2H-copper indium oxide (P6_3/mmc, No. 194) by PET-OMAD-S (machine-learned potential) (remark: without LO-TO splitting) -> ω_max(Γ) 705 1/cm; vs measured: CuInO2 (3-layer polytype, R-3m): highest zone-centre phonon 678 cm⁻¹ (powder, Raman)
cubic RbCsO (F-43m, No. 216), (001) biaxial strain, ε∥ = -1.5%, ε⊥ = 0 by DFT-PBEsol (remark: without LO-TO splitting) -> ω_max(Γ) 168 1/cm
orthorhombic NbTaP2 (Imm2, No. 44) by SevenNet-l3i5 (machine-learned potential) (remark: without LO-TO splitting) -> ω_max(Γ) 326 1/cm
Ta2Si (Fm-3m) by DFT-PBE (remark: without LO-TO splitting) -> ω_max(Γ) 355 1/cm
tetragonal GeZrSi2O8 (I-4m2, No. 119) by MACE-MPA-0 (machine-learned potential) (remark: without LO-TO splitting) -> ω_max(Γ) 1042 1/cm
monoclinic antimony(III) bromide (SbBr3) (C2/m, No. 12), -0.8% strain applied along the [100] axis by PBE+D3(BJ) (remark: without LO-TO splitting) -> ω_max(Γ) 195 1/cm
hexagonal CdGeAs4O2 (P-6m2, No. 187) by MACE-MPA-0 (machine-learned potential) (remark: doubtful: it relaxed to a cell whose proportions differ from the given one's by over 8%; without LO-TO splitting) -> ω_max(Γ) 554 1/cm
trigonal Al2NP (P3m1, No. 156) by DFT (r2SCAN) (remark: without LO-TO splitting) -> ω_max(Γ) 661 1/cm
rhombohedral AlGaSb2 (R3m, No. 160) by SevenNet-0 (machine-learned potential) (remark: without LO-TO splitting) -> ω_max(Γ) 280 1/cm
NiW2 (Fm-3m) by SevenNet-l3i5 (machine-learned potential) (remark: without LO-TO splitting) -> ω_max(Γ) 228 1/cm
NiTi2 (Fm-3m) by DFT-PBE (remark: without LO-TO splitting) -> ω_max(Γ) 249 1/cm
rhombohedral GeSi3 (R3m, No. 160), -1.2% equibiaxial strain in (0001) by MACE-MPA-0 (machine-learned potential) (remark: without LO-TO splitting) -> ω_max(Γ) 414 1/cm; vs measured: Si0.75Ge0.25 (diamond-type random alloy, Fd-3m): highest zone-centre phonon 502 cm⁻¹ (film, 300 K, Raman scattering)
wurtzite boron monophosphide, at 2.5 GPa by GFN1-xTB (tight binding) (remark: without LO-TO splitting) -> ω_max(Γ) 802 1/cm; vs measured: BP (zinc blende, F-43m) at ambient pressure: highest zone-centre phonon 794 cm⁻¹ (300 K, Raman scattering)
YLuO3 (R-3c) by MACE-MPA-0 (machine-learned potential) (remark: without LO-TO splitting) -> ω_max(Γ) 634 1/cm
diamond-cubic germanium by r2SCAN+D3(BJ) (remark: without LO-TO splitting) -> ω_max(Γ) 303 1/cm; vs measured: highest zone-centre phonon 301 cm⁻¹ (Raman spectroscopy)
hexagonal Cd3Cs2P2Se (P6/mmm, No. 191) by PET-OMat-S+D3(BJ) (machine-learned potential) (remark: without LO-TO splitting) -> ω_max(Γ) 417 1/cm
tetragonal CaFCl (P4/nmm, No. 129), lattice parameters set to SrFCl values by PET-OMat-S (machine-learned potential) (remark: without LO-TO splitting) -> ω_max(Γ) 286 1/cm
GaAl4PAs4 (R3m), +1% biaxial strain in the (0001) plane by DFT (r2SCAN) (remark: without LO-TO splitting) -> ω_max(Γ) 438 1/cm
tetragonal AlTaN (P4/nmm, No. 129) by PET-OMat-S (machine-learned potential) (remark: without LO-TO splitting) -> ω_max(Γ) 635 1/cm
tetragonal PbGeC2 (P-4m2, No. 115), -1% strain applied along the [110] axis by DFT-PBE (remark: without LO-TO splitting) -> ω_max(Γ) 619 1/cm
monoclinic SnK2GeO4 (C2, No. 5) by DFT (LDA) (remark: without LO-TO splitting) -> ω_max(Γ) 682 1/cm
tetragonal HfTi2CN2 (I4mm, No. 107) by PET-MAD-S 1.6 (machine-learned potential) (remark: without LO-TO splitting) -> ω_max(Γ) 659 1/cm
Cd2AsCl (P3m1), at 3 GPa by PET-OMat-S (machine-learned potential) (remark: without LO-TO splitting) -> ω_max(Γ) 211 1/cm
cubic NbTi3C4 (P-43m, No. 215) by PET-OMat-S (machine-learned potential) (remark: without LO-TO splitting) -> ω_max(Γ) 713 1/cm
wurtzite aluminium nitride (P6_3mc, No. 186), +0.5% strain applied along the [0001] axis by DFT-PBEsol (remark: without LO-TO splitting) -> ω_max(Γ) 712 1/cm; vs measured: AlN (F-43m): highest zone-centre phonon 646 cm⁻¹ (film, infrared spectroscopic ellipsometry)
orthorhombic AlB7P8 (Fmm2, No. 42) by MACE-MPA-0+D3(BJ) (machine-learned potential) (remark: without LO-TO splitting) -> ω_max(Γ) 889 1/cm
trigonal elemental selenium (Se) (P3_121, No. 152), applied [0001]–[11-20] shear of +2.4% by MACE-MPA-0+D3(BJ) (machine-learned potential) (remark: doubtful: it relaxed to a cell whose proportions differ from the given one's by over 8%; without LO-TO splitting) -> ω_max(Γ) 206 1/cm; vs measured: unstrained Se (P3221): highest zone-centre phonon 237 cm⁻¹ (Raman-active A1 mode)
CoAl2O4 (Fd-3m), +2.4% biaxial strain in the (001) plane by DFT-PBEsol (remark: without LO-TO splitting) -> ω_max(Γ) 730 1/cm; vs measured: unstrained CoAl2O4 (Fd-3m): highest zone-centre phonon 755 cm⁻¹ (single crystal, Raman)
rhombohedral FeBi2LaO6 (R3, No. 146) by PET-OMat-S (machine-learned potential) (remark: without LO-TO splitting) -> ω_max(Γ) 554 1/cm
Cs2GeCl6 (Fm-3m), -2.25% biaxial strain in the (001) plane, other dimensions held by DFT-PBEsol (remark: without LO-TO splitting) -> ω_max(Γ) 297 1/cm
V2MoNiSi2 (R3m) by PET-OMat-S (machine-learned potential) (remark: without LO-TO splitting) -> ω_max(Γ) 393 1/cm
rhombohedral SnSi9 (R3m, No. 160) by MACE-MPA-0 (machine-learned potential) (remark: without LO-TO splitting) -> ω_max(Γ) 422 1/cm